{"compound": "GeO2 (germanium oxide)", "space_group": "P4_2/mnm", "system": "cell parameters taken from TiO2", "method": "PBE", "average nearest-neighbor distance [Å]": 1.934, "mean distance d_avg of the 6 nearest atoms from the Ge site [Å]": 1.971}
{"compound": "ordered W0.5Mo0.5Se2", "space_group": "Pmmn", "system": "ε = -4.5% along [001], all other strain components zero", "method": "GFN1-xTB (tight binding)", "remark": "without LO-TO splitting", "highest optical phonon frequency at Γ [cm-1]": 314}
{"compound": "NaMgAs", "space_group": "P4/nmm", "system": "-1.5% uniaxial strain along [100], other dimensions held", "method": "PBEsol", "remark": "doubtful", "total (electronic + ionic) dielectric constant": 16.3}
{"compound": "CoMnB2", "space_group": "Amm2", "method": "PET-OMat-S (machine-learned potential)", "polycrystalline shear modulus in the Voigt-Reuss-Hill approximation [GPa]": 130.0, "VRH Young's modulus [GPa]": 331.6, "polycrystalline Poisson's ratio ν (Hill average)": 0.276, "longitudinal acoustic velocity (polycrystalline average) [km/s]": 7.731, "polycrystalline transverse sound velocity [km/s]": 4.302, "Debye temperature (elastic) [K]": 712.9}
{"compound": "V2TaNbSe8", "space_group": "C2/m", "method": "r2SCAN", "DOS within ~0.4 eV of EF [states/eV per atom]": 0.727}
{"compound": "Ag2Na3", "space_group": "P4/mmm", "system": "at 1 gigapascals", "method": "LDA", "V/N [Å^3/atom]": 21.1}
{"compound": "Ni3Ag2SbO8", "space_group": "R-3m", "method": "TPSS", "DOS within ~0.4 eV of EF [states/eV per atom]": 0.390, "spin polarization ratio near the Fermi energy [%]": 87.52, "highest spin moment of any atom [μB]": 0.890}
{"compound": "CrCoCl6", "system": "two-dimensional (2D) nanosheet", "method": "PBEsol", "conduction band minimum below the vacuum level [eV]": 5.33}
{"compound": "NbZr2HfO8", "space_group": "Pmm2", "system": "ε_[001] = +1.6%, uniaxial", "method": "PBEsol", "remark": "doubtful", "DOS within ~0.4 eV of EF [states/eV per atom]": 0.261}
{"compound": "NiFeB2", "space_group": "Amm2", "method": "PBEsol", "largest Fe–ligand distance in the first coordination shell [Å]": 2.128}
{"compound": "GeTaCSn", "space_group": "P3m1", "system": "at 4 GPa", "method": "revPBE", "DOS within ~0.4 eV of EF [states/eV per atom]": 0.457}
{"compound": "ordered GeHf0.5Ti0.5O3", "space_group": "Amm2", "method": "PW91", "orientationally averaged effective hole mass (harmonic average) [m0]": 0.821}
{"compound": "NaK3Cs2O2Te", "space_group": "P-4m2", "method": "r2SCAN", "theoretical Eg [eV]": 0.40}
{"compound": "Hf2RuNi", "space_group": "P4/mmm", "system": "+2% biaxial strain in the (001) plane, other dimensions held", "method": "PBE", "remark": "doubtful", "strain energy per atom [meV per atom]": 16.68}
{"compound": "In2GaAlO6", "space_group": "P-6m2", "method": "PBEsol+D3(BJ)", "remark": "doubtful: it includes the strain energy of another functional's geometry", "E_f [eV per atom]": -2.11}
{"compound": "zinc-blende tin monocarbide", "method": "PBE", "V/N [Å^3/atom]": 16.5}
{"compound": "Ga2B2AsSb3", "space_group": "Pm", "method": "r2SCAN", "E_f [eV per atom]": 0.26}
{"compound": "W3MoSi8", "space_group": "C2/m", "method": "PET-MAD-S 1.6 (machine-learned potential)", "V/N [Å^3/atom]": 13.3}
{"compound": "CuCrO2", "space_group": "C2/m", "system": "+1.6% uniaxial strain along [001]", "method": "PET-OMat-S (machine-learned potential)", "V/N [Å^3/atom]": 11.5, "expt.": "unstrained CuCrO2 (R-3m): volume 10.91 Å³/atom (diffraction)"}
{"compound": "LiCuBr2", "system": "sheet, -0.5% uniaxial strain in its plane, at right angles to a shortest lattice vector", "method": "PBE", "average nearest-neighbor distance [Å]": 2.519, "vertical height h between the lowest and highest atoms [Å]": 2.806, "minimum first-shell distance around Cu [Å]": 2.519, "largest Cu–ligand distance in the first coordination shell [Å]": 2.521}
{"compound": "Bi2Ni2TiSr", "space_group": "R3m", "method": "MACE-MPA-0 (machine-learned potential)", "V/N [Å^3/atom]": 23.3}
{"compound": "Pb3GeSe4", "system": "two-dimensional (2D) nanosheet", "method": "r2SCAN", "theoretical lowest direct bandgap [eV]": 1.191}
{"compound": "BaSr2Sn3O9", "space_group": "P4/mmm", "system": "+1.6% uniaxial strain along [110]", "method": "PET-OMAD-S (machine-learned potential)", "strain energy per atom [meV per atom]": 2.369, "uniaxial tensile stress (negative in compression) [GPa]": 3.485}
{"compound": "Y2ScInN4", "space_group": "R3m", "system": "-3% biaxial strain in the (0001) plane", "method": "PET-OMat-S (machine-learned potential)", "strain energy per atom [meV per atom]": 29.57, "average in-plane stress (tensile positive) [GPa]": -12.30}
{"compound": "Ge2C3", "space_group": "R3m", "method": "r2SCAN+rVV10", "length of lattice vector a [Å]": 2.873, "cell parameter along the c axis [Å]": 46.78, "ρ [g/cm3]": 5.402, "average nearest-neighbor distance [Å]": 1.773, "minimum first-shell distance around Ge [Å]": 1.859, "largest Ge–ligand distance in the first coordination shell [Å]": 2.502}
{"compound": "ordered In0.5Ga1.5O3", "space_group": "Cm", "system": "+3.6% (100) biaxial strain, out-of-plane dimension fixed", "method": "vdW-DF-C09", "orientationally averaged effective hole mass (harmonic average) [m0]": 4.978}
{"compound": "BiNa", "space_group": "P4/mmm", "method": "SCAN", "V/N [Å^3/atom]": 27.7}
{"compound": "SnSi4C5", "space_group": "I-4m2", "system": "+3% biaxial strain in the (100) plane", "method": "r2SCAN+rVV10", "theoretical lowest direct bandgap [eV]": 1.309}
{"compound": "ordered Ge0.25Si0.75", "space_group": "P-4m2", "system": "(001) plane strained biaxially by -4.5%", "method": "PBEsol", "V/N [Å^3/atom]": 19.6}
{"compound": "AuInSb2", "space_group": "P3m1", "method": "PBEsol", "DOS within ~0.2 eV of EF [states/eV per atom]": 0.535, "Fermi velocity averaged over the Fermi surface [10⁵ m/s]": 6.475, "single-crystal elastic constant C11 [GPa]": 46.55, "single-crystal elastic constant C12 [GPa]": 46.02, "single-crystal elastic constant C13 [GPa]": 50.98, "single-crystal elastic constant C33 [GPa]": 94.34}
{"compound": "ScBN2", "space_group": "P-6m2", "method": "LDA", "Fermi velocity averaged over the Fermi surface [10⁵ m/s]": 2.111}
{"compound": "tetragonal Ba-122", "space_group": "I4/mmm", "system": "(001) plane strained biaxially by +2%", "method": "PET-OMAD-S (machine-learned potential)", "V/N [Å^3/atom]": 19.2, "expt.": "unstrained BaFe2As2 (I4/mmm): volume 20.43 Å³/atom (293 K, diffraction)"}